First-principles data

- LaY2Ge4 (110) surface (Immm, No. 71): r²SCAN surface formation energy 0.88 J/m2
- In4SbP3 (Amm2): r2SCAN+rVV10 (remark: without scattering by electrons) lattice thermal conductivity along the a axis at 300 K from the Boltzmann transport equation with r2SCAN 17.45 W/mK, b-axis lattice thermal conductivity at 300 K from the Boltzmann transport equation with r2SCAN 14.43 W/mK, r2SCAN BTE lattice thermal conductivity along c at 300 K 13.92 W/mK, lattice contribution to the thermal conductivity at 300 K (directional average, single isotope per element, r2SCAN + BTE) 15.32 W/mK, r2SCAN Boltzmann-transport lattice thermal conductivity κ_l along the best-conducting direction at 300 K 17.45 W/mK
- Cr3Si-type Ti3Pt (321) surface: r²SCAN surface formation energy 2.22 J/m2
- ZrVSi (P4/nmm, No. 129): r²SCAN ρ_ph(300 K) along the best-conducting direction (r2SCAN, SOC-corrected where applicable) 14.45 micro-ohm cm
- Zn2SiTe4 (102) surface (I-4, No. 82): r2SCAN+rVV10 surface formation energy 0.55 J/m2
- AlAsO4 (P3121, No. 152): r2SCAN+rVV10 volume 13.3 Å³/atom [lab value: volume 13.66 Å³/atom (diffraction)]
- Mg3MnSe4 (P-43m): r2SCAN+rVV10 elastic shear modulus 16 GPa, Young's modulus 44 GPa
- DyFe5B2 (103) surface (Immm, No. 71): r²SCAN electron work function 4.32 eV
- Ta2Co (I4/mcm, No. 140): r²SCAN mass density 15.23 g/cm^3, decomposition energy (negative if stable) -39 meV atom⁻¹, atomization energy per atom 7.06 eV atom⁻¹, density of states at the Fermi energy 0.80 per eV per atom
- Hf3MnPt12 (P4/mmm, No. 123): r²SCAN volume 15.8 Å³/atom
- monoclinic Sr2ScSbO6: r²SCAN heat of formation -2.96 eV atom⁻¹
- Er2Ir3Si (R-3m, No. 166): r²SCAN elastic shear modulus 81 GPa, Young's modulus 213 GPa
- ordered Sc2Mg0.5Zn2.5 (P4/mmm, No. 123), spin-orbit: if heavy: linear response in r2SCAN electron-phonon mass enhancement parameter λ 0.32
- Ba3GaSbO7 (I4mm, No. 107): r2SCAN with spin-orbit coupling r2SCAN+SOC band gap 1.92 eV
- Tl3Ca4O9 (C2/m, No. 12): r²SCAN net spin moment 0.06 μB per atom
- InTe (Fm-3m): r²SCAN volume 30.2 Å³/atom [lab value: volume 29.22 Å³/atom (diffraction)]
- Bi6MoO12 (R-3, No. 148): r²SCAN bulk modulus 69 GPa
- Ag2V2O7 (P-1): r2SCAN+U heat of formation -1.54 eV atom⁻¹
- Na4Ni3Sb2O10 (151) surface (C2/m, No. 12): r2SCAN+U surface formation energy 0.89 J/m2
- orthorhombic PtSi (Pnma, No. 62): r²SCAN root-mean-square band velocity at E_F 7.83 10⁵ m/s, a-axis plasma frequency 5.00 eV, Drude plasma frequency for E ∥ b 4.94 eV, c-axis plasma frequency 4.59 eV
- ilmenite-type MnSnO3: Boltzmann equation in r2SCAN+U off-diagonal share of the phonon thermal conductivity at 300 K in an r2SCAN+U BTE calculation 4.00 %, r2SCAN+U average phonon linewidth-to-frequency ratio at 300 K 1.9 %
- HfNb2Mo (Immm), (013) surface: r²SCAN surface formation energy 2.36 J/m2
- La3S4 (I-43d, No. 220): linear response in r2SCAN e-ph coupling parameter λ from the r²SCAN meta-GGA 1.61
- SrO2 (I4/mmm, No. 139): r²SCAN bulk modulus 87 GPa